compound  space group  system  expt.  theory  remark  result
K2Mg3SiP4  C2  Sb at the Mg position (site 1 of 3), site fraction 1/9  -  DFT (r2SCAN)  -  substitution energy E_sub 3.9 eV
YPd2Sn2 (100) surface  P4/nmm  4.4 Å thick film  -  hybrid DFT (HSE06)  -  calculated VBM–CBM gap 0.0 eV
RbZnInAs2  C2/m  -  -  DFT-PBEsol  -  cell volume per atom 28 Å3/atom
Sr2Pt4Zn3Ga  C222  Mn at the Pt position (site 1 of 3), site fraction 1/12  -  DFT (r2SCAN)  -  near-Fermi-level density of states (DOS, window half-width ≈ 0.4 eV) 0.388 states/eV per atom; spin polarization around the Fermi energy -5.99 %; net μ_spin per cell 3.91 μB; largest atomic spin magnetic moment 4.142 μB
TlPbBr3  Cmcm  -  -  DFT (LDA)  doubtful: it includes the strain energy of another functional's geometry  formation energy per atom -1.1 eV atom⁻¹
Zn7Ga3  P-1  neutral Ga-on-Zn antisite defect (site 3 of 4), supercell of 30 atoms  -  mBEEF  -  near-Fermi-level density of states (DOS, window half-width ≈ 0.4 eV) 0.267 states/eV per atom
MgCd5S6  P3m1  Se at the S position (site 2 of 6), site fraction 1/18  -  r2SCAN-L  doubtful: it includes the strain energy of another functional's geometry  substitution energy E_sub 0.2 eV
MnCo2Ge  Fm-3m  Sn at the Ge position, site fraction 1/8  -  vdW-DF2  -  near-Fermi-level density of states (DOS, window half-width ≈ 0.4 eV) 0.415 states/eV per atom; spin polarization around the Fermi energy 59.19 %; net μ_spin per cell 40 μB; largest atomic spin magnetic moment 3.000 μB
MgZn3Te4  Amm2  Cd substituting for Zn (site 1 of 2), 16.7% Cd  undoped MgZn3Te4 (alloy, F-43m): band gap 2.4 eV (UV-vis-NIR transmittance)  HSE12s  -  calculated largest spacing between adjacent energy levels near the Fermi level 2.163 eV; calculated E_gap (HOMO-LUMO) 2.163 eV
Nb15Ru  Pm-3m  -  -  DFT (r2SCAN)  -  unit-cell parameter a 6.559 Å
KBa4Bi3O  I4/mcm  neutral Ba monovacancy (site 2 of 2), supercell of 36 atoms  -  r2SCAN+rVV10  -  net μ_spin per cell 2 μB; largest atomic spin magnetic moment 0.177 μB
ScGaN2  R-3m  neutral Ga-on-Sc antisite, 28-atom cell, from the pure elements  -  DFT (r2SCAN)  -  defect formation enthalpy ΔH_f 3.9 eV